## BaAg₂As₂ in I4/mmm, tetragonal, using the BaPd₂As₂ cell parameters
PBEsol results
remark: without LO-TO splitting
highest zone-center phonon: 246 cm⁻¹

## wurtzite BN, under +1.5% shear between [11-20] and [0001]
PBEsol results
remark: without LO-TO splitting
highest zone-center phonon: 1117 cm⁻¹
experiment: unstrained BN (hexagonal layered (h-BN), P63/mmc): highest zone-centre phonon = 1365 cm⁻¹ (powder, Raman spectroscopy)

## NbMoCN in P3m1
SevenNet-0 (machine-learned potential) results
remark: without LO-TO splitting
highest zone-center phonon: 683 cm⁻¹

## CdZnSe₂ in P3m1, trigonal
PBEsol results
remark: without LO-TO splitting
highest zone-center phonon: 209 cm⁻¹

## AlB2-type LuB₂
PBE results
remark: without LO-TO splitting
highest zone-center phonon: 669 cm⁻¹

## fluorite-type PtAl2 in Fm-3m
PBEsol results
remark: without LO-TO splitting
highest zone-center phonon: 299 cm⁻¹

## Ta₂VMoC₂ in P3m1, trigonal
PBEsol results
remark: without LO-TO splitting
highest zone-center phonon: 689 cm⁻¹

## TiAl3 in P4/mmm
PBEsol results
remark: without LO-TO splitting
highest zone-center phonon: 289 cm⁻¹